At the HSE06+D3 level, BaCdS2 [R-3m, No. 166] shows a theoretical band gap of 3.1 eV.
According to a learned potential, harmonic, on a structure that the potential relaxed and DFT didn't, AgCdBeInTe4 [I-4, No. 82] has a lowest optical phonon at Γ (negative if imaginary) by a learned potential of 42 cm⁻¹, a highest phonon at Γ without the LO shift by a learned potential of 456 cm⁻¹, a lowest phonon among the waves that double the cell (negative if imaginary) by a learned potential of 30 cm⁻¹, a top of the phonon spectrum by a learned potential of 463 cm⁻¹, a mean phonon frequency by a learned potential of 147 cm⁻¹ and a ratio of the lowest phonon gap's upper edge to its lower (1 if there is no gap) by a learned potential of 2.27.
According to r2SCAN, Bi2GaS4 [P-4m2] has a width of the clear window above the lowest plasmon of 0.00 eV, a width of the hyperbolic range of photon energy of 0.42 eV, a chroma C* of 7, a lightness L* of 66, a redness a* of -3 and a yellowness b* of -6.
At the HSE06 level, LiMgAs [F-43m, No. 216] shows a theoretical least direct gap of 2.50 eV, a theoretical band gap with spin-orbit coupling of 1.84 eV, a density of 3.01 g/cm³ and an energy above competing phases of -85 meV/atom.
At the HSE06+D3 level, Zn2GeSiAs4 [I-42m, No. 121] shows a theoretical band gap of 0.5 eV.
At the r2SCAN+U level, Cu3SnO4 [C2/m, No. 12] shows a density of 6.15 g/cm³ and an energy above competing phases of 28 meV/atom.
According to Boltzmann transport at a constant relaxation time (r2SCAN's bands fitted to HSE06's, with spin-orbit coupling), PtGeTe [P213] has a peak power factor with electrons at 600 K for 10 fs of 48.8 μW/(cm K²), a peak power factor with electrons at 600 K for 10 fs along the best axis of 48.8 μW/(cm K²), a peak power factor with holes at 600 K for 10 fs of 70.4 μW/(cm K²), a peak power factor with holes at 600 K for 10 fs along the best axis of 70.4 μW/(cm K²), a Seebeck coefficient without doping at 600 K of 352 μV/K and a conductivity mass with 10²¹ electrons per cm³ at 600 K of 0.74 mₑ.
At the anisotropic Eliashberg theory in r2SCAN level, ScGe2 [Cmcm, No. 63] (spin-orbit: if heavy) shows a superconducting temperature by anisotropic Eliashberg theory in r2SCAN, with any correction for spin-orbit coupling of 1.3 K.
According to Boltzmann equation in r2SCAN, NdBiHf2O7 [Cc, No. 9] (temperature: 300) has a mean width of the phonons, as a share of their frequency, in r2SCAN at 300 K of 6.3 % and a share of the lattice thermal conductivity that is tunnelling between modes in r2SCAN at 300 K of 60 %.
At the HSE06 level, WSeS [P-6m2] shows a theoretical least direct gap of 1.24 eV. In experiments on WSeS (alloy, P63/mmc), the optical gap is 1.77 eV (1 layer, micro-photoluminescence peak).
At the r2SCAN level, GaF3 [R-3c] (no spin) shows a density of 4.55 g/cm³ and a cohesive energy of 4.23 eV/atom. Experiment gives GaF3 (R-3c) a cohesive energy of 4.35 eV per atom (heats of formation). Experiment gives GaF3 (trigonal, R-3c) a density of 4.47 g/cm³ (heated in F2 at 630 C).
According to r2SCAN, RbSc2F7 [Cmmm, No. 65] has a lattice thermal conductivity in its best direction at 300 K by the Boltzmann equation in r2SCAN of 3.40 W/(m K).